When Hg₂HfCl₆ (#2) is calculated with HSE06+D3, the theoretical band gap is 3.14 eV.
When MgSb₂O₆ (#162) is calculated with HSE, the theoretical band gap is 4.27 eV. Experiment gives MgSb2O6 (P42/mnm) an optical gap of 4.3 eV (powder, optical).